Simulation summary

ZrWGa6 (C2/m), +1% biaxial strain in the (010) plane
functional: PBE
distance from tungsten to the furthest atom in its first coordination sphere: 2.957 angstrom
strain component in the direction normal to (010): -0.784 %

wurtzite SiC, (0001) biaxial strain, ε = -1%
functional: GFN1-xTB (tight binding)
mean atomic volume: 11.1 Å³/atom
expt.: unstrained SiC (P63mc): volume 10.34 Å³/atom (diffraction)

InBNAs (#160)
functional: PBEsol
mean atomic volume: 14.8 Å³/atom

Zn2SeTe (#156)
functional: HSEsol
computed energy band gap: 1.26 eV
expt.: ZnSe0.5Te0.5 (alloy, F-43m): band gap 2.3 eV

monoclinic ZrO2, -4.5% biaxial strain in (001), no Poisson relaxation
functional: PBEsol
mean NN distance: 2.022 angstrom
shortest O nearest-neighbour distance: 1.994 angstrom
distance from oxygen to the furthest atom in its first coordination sphere: 2.179 angstrom

HfGeO4 (#65)
functional: PBE
harmonic average of the effective mass of holes over crystal directions: 1.724 m₀
polycrystalline shear modulus in the Voigt-Reuss-Hill approximation: 110.2 GPa
Young's modulus E in the Hill approximation: 281.0 GPa
νH: 0.274
polycrystalline longitudinal elastic wave velocity vl: 6.768 km/s
polycrystalline shear wave velocity: 3.773 km/s

CdPTe3 (#148)
functional: rev-vdW-DF2
mean atomic volume: 30.2 Å³/atom

LaScHf2O7 (#5), -0.8% uniaxial deformation along [010]
functional: PBEsol
me*: 0.51 m₀